| compound | space group | case | method | remark | result | experimental value |
|---|---|---|---|---|---|---|
| Pd2ZrLa (110) | P4/mmm, No. 123 | 4.7 Å thick film | PBEsol | - | DOS within ~0.2 eV of EF 1.238 states/eV per atom | - |
| Ru3Nb (0001) | P6_3/mmc, No. 194 | 6.5 Å thick film | PBEsol | - | DOS within ~0.2 eV of EF 1.239 states/eV per atom | - |
| CoIr2Ru2 (11-20) | R3m, No. 160 | 9.3 Å thick film | PBEsol | - | DOS within ~0.2 eV of EF 1.326 states/eV per atom; spin polarization near EF -6.58 %; largest on-site spin moment 1.688 μ_B | - |
| PdPt4Fe | - | thin (101)-oriented layer, approximately 11 Å thick, with Ni on the outermost Pt sites | HSE12s | - | DOS within ~0.2 eV of EF 0.374 states/eV per atom; spin polarization near EF -30.95 %; largest on-site spin moment 3.726 μ_B | - |
| Mg3YCu3 | P63/m | (0001) surface, 4.4 Å film | HISS | - | DOS within ~0.2 eV of EF 0.585 states/eV per atom | - |
| InZrSc (10-10) | P6_3/mmc, No. 194 | 4.3 Å thick film | r²SCAN | doubtful: the cells may differ in a second way, such as a distortion that only some of them made, so their differences needn't come from the stated change | DOS within ~0.2 eV of EF 1.507 states/eV per atom | - |
| AuMgCa2 (110) | P4/mmm, No. 123 | 5.1 Å thick film | HSE06 | doubtful | DOS within ~0.2 eV of EF 0.720 states/eV per atom | - |
| AgSr2 (001) | C2/m, No. 12 | 22.5 Å thick film | HSE06 | - | DOS within ~0.2 eV of EF 0.651 states/eV per atom | - |
| Co2CaAs2 | I4/mmm, No. 139 | - | vdW-DF-cx | - | DOS within ~0.2 eV of EF 0.578 states/eV per atom; spin polarization near EF 23.03 %; largest on-site spin moment 0.591 μ_B | ordered moment 0.37 μB (for Co, 10 K, saturation magnetisation) |
| GaGe2Sb (110) | I-42d, No. 122 | 6.3 Å thick film | r²SCAN+SOC | doubtful | DOS within ~0.2 eV of EF 0.252 states/eV per atom | - |
| Nb5HfC4 (100) | C2/m, No. 12 | 19.9 Å thick film | HSE06 | - | DOS within ~0.2 eV of EF 0.348 states/eV per atom | - |
| La4Ba2Sb3O2 (101) | I4/mmm, No. 139 | 14.5 Å thick film | r²SCAN | - | DOS within ~0.2 eV of EF 0.606 states/eV per atom | - |
| Rh2B | - | thin (001)-oriented layer, approximately 8 Å thick, with Au on the outermost Rh sites | r²SCAN | - | DOS within ~0.2 eV of EF 0.464 states/eV per atom | - |
| NiPdCo2 (11-20) | P-6m2, No. 187 | 6.4 Å thick film | HSE06 | - | DOS within ~0.2 eV of EF 0.225 states/eV per atom; spin polarization near EF 6.84 %; largest on-site spin moment 2.267 μ_B | - |
| Ni2La3N3P2 (100) | I4/mmm, No. 139 | 5.7 Å thick film | r²SCAN+rVV10 | - | DOS within ~0.2 eV of EF 0.521 states/eV per atom | - |
| V2MgSe4 (010) | C2/m, No. 12 | 5.1 Å thick film | r²SCAN | - | DOS within ~0.2 eV of EF 0.108 states/eV per atom; spin polarization near EF -58.77 %; largest on-site spin moment 2.102 μ_B | - |
| Sn4AgNi2 (10-11) | R-3m, No. 166 | 10.9 Å thick film | HSE12s | - | DOS within ~0.2 eV of EF 0.338 states/eV per atom | - |
| BiLu2O2 (101) | I4/mmm, No. 139 | 7.2 Å thick film | r²SCAN+D3(BJ)-ATM | - | DOS within ~0.2 eV of EF 0.199 states/eV per atom | - |
| Pd2GeSi | P21 | (100) surface, 14.8 Å film | HSE03 | - | DOS within ~0.2 eV of EF 0.298 states/eV per atom | - |
| Pt2Fe3 (001) | I4/mmm, No. 139 | 9.2 Å thick film | TM | - | DOS within ~0.2 eV of EF 1.095 states/eV per atom; spin polarization near EF -67.97 %; largest on-site spin moment 3.105 μ_B | - |
| Mo3N2 | R-3m | - | HSE06 | - | DOS within ~0.2 eV of EF 0.416 states/eV per atom | - |
| Sn2RhLa6 (10-10) | P-62m, No. 189 | 14.7 Å thick film | r²SCAN+D3(BJ)-ATM+SOC | - | DOS within ~0.2 eV of EF 1.052 states/eV per atom | - |
| La2SnO | - | (001) film, about 9 Å thick (on the ordered crystal's own axes) | r²SCAN | - | DOS within ~0.2 eV of EF 0.229 states/eV per atom | - |
| Y2Sb | - | (001) film, about 8 Å thick, with Sc for the outermost Y | PBEsol | - | DOS within ~0.2 eV of EF 1.017 states/eV per atom | - |
| TaHfC2 (110) | P4/nmm, No. 129 | 4.5 Å thick film | SG4 | - | DOS within ~0.2 eV of EF 0.322 states/eV per atom | - |
| KAgF5 | - | (100) film, about 13 Å thick (on the ordered crystal's own axes) | PBEsol | - | DOS within ~0.2 eV of EF 0.074 states/eV per atom | - |
| Ni5Ge | - | thin (100)-oriented layer, thickness ≈ 11 Å | r²SCAN | - | DOS within ~0.2 eV of EF 0.891 states/eV per atom; spin polarization near EF -56.70 %; largest on-site spin moment 0.595 μ_B | - |
| HfTaSi | P4/nmm | (100) surface, 5.7 Å film | r²SCAN+SOC | - | DOS within ~0.2 eV of EF 0.927 states/eV per atom | - |
| Ti3MoCo2 | P4/mmm | (101) surface, 8.6 Å film | HSE06 | - | DOS within ~0.2 eV of EF 0.539 states/eV per atom | - |
| Pb2AlHf5 | - | thin (101)-oriented layer, approximately 7 Å thick, with Sn on the outermost Pb sites | HSE06 | - | DOS within ~0.2 eV of EF 0.488 states/eV per atom | - |
| SnLaSe (100) | P4/nmm, No. 129 | 4.2 Å thick film | PBEsol | doubtful | DOS within ~0.2 eV of EF 0.228 states/eV per atom | - |
| BiIn2Sr (100) | Pmmn, No. 59 | 9.7 Å thick film | HSE06 | - | DOS within ~0.2 eV of EF 0.261 states/eV per atom | - |